Computed values

[HSE06@PBE] 8H-carborundum, under biaxial strain of +3% in the (10-10) plane: theoretical band gap = 2.3 eV; vs measured: unstrained SiC (8H, P63mc): band gap 2.86 eV (indirect, exciton gap)
[optB88-vdW] silver aluminium oxide (AgAlO2) (Pna2_1), 8 GPa: theoretical band gap = 0.9 eV; vs measured: AgAlO2 (Pna21) at ambient pressure: band gap 2.83 eV
[HSE06@PBE] CaZnPI (R3m): theoretical band gap = 2.5 eV
[r²SCAN] cadmium selenate (CdSeO4) (Cmcm), uniaxial [100] strain of +2.25%, laterally clamped: theoretical band gap = 2.6 eV
[PBE0] tetragonal lead(II) titanate, (110) in-plane biaxial strain of +2%, no out-of-plane cell relaxation: theoretical band gap = 4.0 eV
[HSE06@PBE] BaPbSn2O6 (I-42m): theoretical band gap = 2.2 eV
[HSE06] ScGe2NbO6 (Amm2): theoretical band gap = 4.0 eV
[PBE] B20 NiSi (P213): theoretical band gap = 0.0 eV; vs measured: NiSi (Pnma): band gap 0 eV (metallic, no gap)
[PBE+D3(BJ)] BiSbSe2Cl2 (P21/m): theoretical band gap = 1.4 eV
[HSE06] Sc2Ge2Te5 (P-3m1), under biaxial strain of -2.4% in the (0001) plane: theoretical band gap = 0.7 eV
[rVV10] CdHgS2 (P-6m2): theoretical band gap = 0.0 eV
[PBEsol] ScPb2TaO6 (Pmm2): theoretical band gap = 2.4 eV